At the LDA level, a 2D form of Pt3PdS8 (R-3m, #166) (1 monolayer) shows an ionization potential (IP) of 6.51 eV.

According to r²SCAN+SOC, a neutral N vacancy (VN) (site 2 of 3) in Ta4WC2N3 (Cm, #8) (30-atom cell, chemical potentials of the pure elements) (remark: doubtful: it includes the strain energy of another functional's geometry) has a formation enthalpy of 3.93 eV.

At the HSE06 level, a substitutional Hf impurity at the vanadium site (Hf_V) in Ta2VO6 (P42/mnm, #136) (substituted fraction x = 1/4) (remark: not the ground state) shows a computed largest energy gap near the Fermi level of 0.440 eV, a computed energy of the lowest unoccupied state relative to the highest occupied state of 0.440 eV, a net μ_spin per cell of 11 μ_B and a maximum spin magnetic moment on a single atom of 2.322 μ_B.

At the rMS-RPBEl level, a neutral Co-on-Ru antisite (CoRu) in Ti3MoRuCo (P4mm, #99) (24-atom cell, chemical potentials of the pure elements) (remark: doubtful: it includes the strain energy of another functional's geometry) shows a formation enthalpy of 0.79 eV.

According to PBEsol+D4, NpS (Fm-3m) has a net magnetic moment μ of 1.87 μB/atom.

At the LDA level, Sb substituting for S (site 2 of 3) in Ge8S3Se5 (Pm) (1 in 6) (remark: doubtful: it includes the strain energy of another functional's geometry) shows a substitutional energy of 1.28 eV.

According to rVV10, a substitutional Sb impurity at the S site (SbS) (site 3 of 3) in WMoS3Se (Pmc21, #26) (substituted fraction x = 1/12) (remark: doubtful: the moment doesn't fit the electron count, so bands are partly filled on this k-mesh) has a net μ_spin per cell of 0.618 μ_B and a maximum spin magnetic moment on a single atom of 0.094 μ_B.

At the r2SCAN level, a (010)-oriented film of cadmium germanium nitride (CdGeN2) (ca. 14 Å thick, in the ordered crystal's own setting, outermost Cd sites occupied by Zn) shows an electron affinity of 4.95 eV.

According to PBEsol, Ca3Pd9B2Ge (P-3m1, #164) has a DOS near EF (about ±0.4 eV) of 0.335 states/eV per atom.

At the HSE06 level, antiperovskite Ca3SnO shows a computed band-gap energy of 0.39 eV.

At the HSE06 level, a (010)-oriented film of TiMo3 (approximately 9 Å thick, {110} in cubic notation, with aluminum replacing the outermost titanium) shows a DOS near EF (about ±0.2 eV) of 0.454 states/eV per atom.

According to HSE06, a neutral Ca-on-Na antisite (CaNa) in Na3Ca3InP4 (P63mc, #186) (44 atoms per supercell) has a computed energy of the lowest unoccupied state relative to the highest occupied state of 0.000 eV.

At the SevenNet-0 (machine-learned potential) level, a (111)-oriented Ni6In2N surface (Fm-3m, #225) (17.3 Å thick film) shows an E_surf of 0.81 J/m2.

According to r2SCAN, the (11-20) surface of barium hydride nitride (Ba2NH) (P-3m1, #164) (9.6 Å thick film) has an electron affinity of 1.00 eV.

At the rVV10 level, a 2D form of ZrSHBr (R3m, #160) (1 monolayer) (remark: doubtful) shows an ionization potential (IP) of 6.85 eV.

At the PBEsol level, a (101)-oriented MgLa2P2 surface (P4/mbm, #127) (10.6 Å thick film) shows a DOS near EF (about ±0.2 eV) of 0.438 states/eV per atom.

According to r2SCAN, a (100)-oriented TiNbMoCo surface (Imm2, #44) (11.1 Å thick film) has an E_vac − EF of 4.01 eV.

At the PBEsol level, a neutral Bi-on-Cu antisite (BiCu) in AgCuBiO4 (Imma, #74) (28-atom cell, chemical potentials of the pure elements) (remark: doubtful) shows a formation enthalpy of -0.59 eV.

According to PET-OMat-S (machine-learned potential), Mn2IrCo2CuAl2 (P-4m2, #115) has a mean atomic volume of 12.5 Å3/atom.

At the MACE-MPA-0 (machine-learned potential) level, a neutral H interstitial in Li4NpO5 (I4/m) (30-atom cell, from the pure elements) shows a formation enthalpy of 0.17 eV.

At the r²SCAN+rVV10 level, a neutral In-on-Ag antisite (InAg) (site 4 of 7) in Ag13In3 (Amm2, #38) (32 atoms per supercell) shows a DOS near EF (about ±0.4 eV) of 0.257 states/eV per atom.

According to PBEsol, a (001)-oriented tetragonal palladium difluoride surface (6.9 Å thick film) has a DOS near EF (about ±0.2 eV) of 0.866 states/eV per atom.

At the HSE06 level, a neutral Ca-on-In antisite in Ca2InBiN (P4/mmm) (30-atom cell) shows a DOS near EF (about ±0.4 eV) of 0.137 states/eV per atom.

At the OFR2 level, a neutral In vacancy (VIn) (5-fold site) in Sr2CaPd4In3 (P-4m2, #115) (30-atom cell, chemical potentials of the pure elements) (remark: doubtful: it includes the strain energy of another functional's geometry) shows a formation enthalpy of 1.66 eV.

At the DD-PBE0 level, neutral interstitial Sr (Sr_i) in NaSrLaBr6 (P3, #143) (27 atoms per supercell) shows a computed largest energy gap near the Fermi level of 4.322 eV, a computed energy of the lowest unoccupied state relative to the highest occupied state of 1.574 eV, a net μ_spin per cell of 0.000 μ_B and a maximum spin magnetic moment on a single atom of 0.004 μ_B.

According to r2SCAN, a substitutional Hg impurity at the Cu site (HgCu) (site 2 of 3) in Cu2GaAlO4 (Imm2, #44) (substituted fraction x = 1/8) has a net μ_spin per cell of 1 μ_B and a maximum spin magnetic moment on a single atom of 0.179 μ_B.

According to HSE06, MnO2 (Fd-3m) (remark: not the ground state) has a mean atomic volume of 10.8 Å3/atom. As measured, MnO2 (P42/mnm) has a volume of 9.21 Å³/atom (diffraction).

According to PET-OMat-S (machine-learned potential), a neutral Hf vacancy (VHf) in HfZrTi2As2 (I4mm, #107) (30-atom cell, chemical potentials of the pure elements) has a formation enthalpy of 2.41 eV.

At the HSE06 level, the (100) surface of Cu2AlTeSe2 (Cmc21) (11.8 Å film) shows an E_vac − EF of 5.88 eV.

According to r2SCAN, V substituting for Ta (15-fold site) in Ta4Cr3 (Cmmm) (1 in 16) has a DOS near EF (about ±0.4 eV) of 0.793 states/eV per atom.

According to r2SCAN, Y5CuTe4 (I4/m, #87) has a lattice parameter along the a axis of 9.650 Å, a c-axis length of 6.113 Å, a D_calc of 5.942 g/cm3, a nearest-neighbor distance averaged over all atoms of 2.910 Å and a shortest nearest-neighbor distance of 2.745 Å.

According to HSE06, a (101)-oriented Mg5LaAg4 surface (P4/mmm, #123) (9.7 Å thick film) has a computed band-gap energy of 0.00 eV.